Crystal & Space group & Functional & Remark & Result & experiment \\
\hline
Pd₆Ba₂BP & R-3m, #166 & r2SCAN meta-GGA & - & bandwidth of hyperbolic dispersion 0.00 eV; average interband dielectric loss factor ε″ over the 800–2500 nm band 26 & - \\
VTi₂MgO₆ & R3, #146 & r2SCAN+U & - & formation energy -3.06 eV atom⁻¹ & - \\
Cu₂ZrMg & Fm-3m, #225 & r2SCAN meta-GGA & - & Zr 4d electron count per atom (filled states) 3.6; DOS-weighted average of E − EF over occupied Zr 4d states -1.98 eV; Cu 3d electron count per atom (filled states) 9.7; DOS-weighted average of E − EF over occupied Cu 3d states -3.23 eV & - \\
ZrMgSb₂ & Imm2, #44 & r2SCAN+rVV10 & - & volume-normalized absorption cross section of a small nanosphere in water (400–700 nm) 16 μm²/μm³; volume-normalized absorption cross section of a small nanosphere in water (700–1350 nm) 5.2 μm²/μm³ & - \\
ZrTaV2Ge2 & P4mm & r2SCAN meta-GGA & metallic, and in good metals electrons carry most of the heat & Wiedemann–Franz electronic thermal conductivity at room temperature 27 W/m·K; B/G 2.35; speed of longitudinal sound waves 5.35 km/s; shear sound velocity 2.79 km/s; average sound speed v_avg 3.12 km/s; Debye temperature θD 369 K; κ_min 0.96 W/m·K & - \\
AlMg₄Ca₅ & P4/mmm, #123 & r2SCAN meta-GGA & - & G-modulus 17.4 GPa; Young's modulus 43.4 GPa; Poisson ratio 0.25; ρ 1.79 g cm⁻³; bulk modulus B 28.7 GPa; universal anisotropic index 3.5 & - \\
InTi₂P₃O₁₂ & R-3c, #167 & r2SCAN+U & - & formation energy -2.69 eV atom⁻¹ & - \\
AlMgCa & Amm2, #38 & r2SCAN meta-GGA & - & volume-normalized absorption cross section of a small nanosphere in water (400–700 nm) 20 μm²/μm³; volume-normalized absorption cross section of a small nanosphere in water (700–1350 nm) 3.5 μm²/μm³ & - \\
VHfI₆ & P-31m, #162 & r2SCAN+U+rVV10 & - & rate of change of the band gap with pressure -75.3 meV/GPa; calculated slope of Eg versus the natural logarithm of volume 0.92 eV; calculated direct band gap deformation potential ∂Eg,dir/∂ln V 0.88 eV; d ln M/d ln V 0.02; bulk modulus B 12.3 GPa & - \\
alpha-BaZn2As2 & Pnma & HSE06 hybrid DFT & - & calculated E_gap 0.78 eV & BaZn2As2 (tetragonal ThCr2Si2-type (beta), I4/mmm): band gap 0.23 eV (ceramic, four-probe dc conductivity) \\
Ag₂PTeSe₄ & P1, #1 & r2SCAN+rVV10 & - & ε2 at 0.5 eV excluding the intraband (Drude) term 0.54; ε2 at 0.75 eV excluding the intraband (Drude) term 3.2; ε2 at 1 eV excluding the intraband (Drude) term 8.7; ε2 at 1.25 eV excluding the intraband (Drude) term 8.2; ε2 at 1.5 eV excluding the intraband (Drude) term 9.1; ε2 at 2 eV excluding the intraband (Drude) term 9.4 & - \\
Zn₂₄Sc₅ & I-43m, #217 & r2SCAN meta-GGA & - & ⟨V_Bader⟩(Sc) 11.6 Å^3; ⟨V_Bader⟩(Zn) 16.3 Å^3 & - \\
U3VSb5 & P63/mcm & r2SCAN meta-GGA & - & ρ × λ (worst axis) 64.3 ×10⁻¹⁶ Ω m²; current spin polarization -75 % & - \\
Pb₃O₅Te & Cmc2₁, #36 & r2SCAN+rVV10 shifted to the HSE06 gap & - & refractive index extrapolated to infinite wavelength 2.26; optical dielectric constant 5.12; optical constant n at 589 nm 2.37; long-wavelength birefringence 0.053; optical birefringence at 589 nm 0.061; Abbe number Vd 15 & - \\
Sc₃PuB₄O₁₂ & C2, #5 & r2SCAN meta-GGA & - & E(VB) − E(VB−1) in the spin channel of the valence-band maximum 0.14 eV; energy spacing ΔE between the α- and β-spin valence-band tops 2.34 eV & - \\
AgYP₂Se₆ & P-31c, #163 & r2SCAN+rVV10 shifted to the HSE06 gap & - & refractive index extrapolated to infinite wavelength 2.65; optical dielectric constant 7.02; optical constant n at 589 nm 2.90; long-wavelength birefringence 0.279; optical birefringence at 589 nm 0.359; direct absorption onset at α = 1 μm⁻¹ 2.59 eV & - \\
Cs2NaZrCl6 & Fm-3m & r2SCAN+rVV10 & - & formation energy -2.27 eV atom⁻¹ & - \\
Zr₄GaSe₈ & R-3m, #166 & r2SCAN+rVV10 & - & stiffness matrix element C11 104 GPa; stiffness matrix element C12 17.2 GPa; stiffness matrix element C13 5.0 GPa; stiffness matrix element C33 33.9 GPa; stiffness matrix element C44 19.1 GPa; stiffness matrix element C14 -6.1 GPa & - \\
IrTiSrO₆ & P312, #149 & r2SCAN meta-GGA & - & bulk elastic modulus 104 GPa & - \\
Sc3RhAl3Ge2 & P-62m & r2SCAN meta-GGA & - & ⟨V_Bader⟩(Sc) 11.5 Å^3; ⟨V_Bader⟩(Rh) 33.5 Å^3; ⟨V_Bader⟩(Al) 9.5 Å^3; ⟨V_Bader⟩(Ge) 29.6 Å^3 & - \\
TaY₅N₆ & C2/m, #12 & r2SCAN meta-GGA & - & ε1 at 633 nm -0.08; ε2 at 633 nm 1.1 & - \\
Rh₉MnTa₂ & P4/mmm, #123 & r2SCAN meta-GGA & - & ⟨V_Bader⟩(Ta) 11.9 Å^3; ⟨V_Bader⟩(Mn) 10.2 Å^3; ⟨V_Bader⟩(Rh) 15.2 Å^3 & - \\
Al₃Mn₄V & P4/mmm, #123 & r2SCAN meta-GGA & - & ε2 at 0.5 eV excluding the intraband (Drude) term 45; ε2 at 0.75 eV excluding the intraband (Drude) term 23; ε2 at 1 eV excluding the intraband (Drude) term 19; ε2 at 1.25 eV excluding the intraband (Drude) term 22; ε2 at 1.5 eV excluding the intraband (Drude) term 21; ε2 at 2 eV excluding the intraband (Drude) term 18 & - \\
HgGeSe & C2/m & r2SCAN+rVV10 & - & ε2 at 3 eV excluding the intraband (Drude) term 13; ε2 at 5 eV excluding the intraband (Drude) term 9.4 & - \\